Computed values

VRu8 [I4/mmm]; PBEsol+DMFT; theoretical band-gap energy: 0.0 eV
Y3NbO7 [Cmcm], +0.8% biaxial strain parallel to (001); DFT-PBEsol; mean atomic volume: 13 Å3/atom
NaUF6 [R-3]; DFT-PBEsol; crystal density: 5.229 g/cm3; mean nearest-neighbour (NN) spacing: 2.149 Å; cell parameter a: 7.300 Å; unit cell dimension c: 7.741 Å; mean distance d_avg of the 12 nearest atoms from the Na site: 2.874 Å; vs expt.: a = 5.41, c = 15.746 Å (single crystal, 100 K, single-crystal X-ray diffraction)
Cd3ZnSSe3 [P3m1], +0.75% [1-100] uniaxial strain; DFT-HSE06; mean atomic volume: 27 Å3/atom
VSn2PtTe8 [P-3m1]; r2SCAN+rVV10; net magnetization: 0.1 μB per atom
NaLiTa2O6 [R3], R3 ordered phase, 46% dissimilar pairs; DFT-r2SCAN; theoretical band-gap energy: 5.1 eV
PbMg2O3 [Immm]; TM; orientationally averaged effective hole mass (harmonic average): 0.452 mₑ
ZrGeW2Si2 [Amm2]; DFT-PBEsol; theoretical band-gap energy: 0.0 eV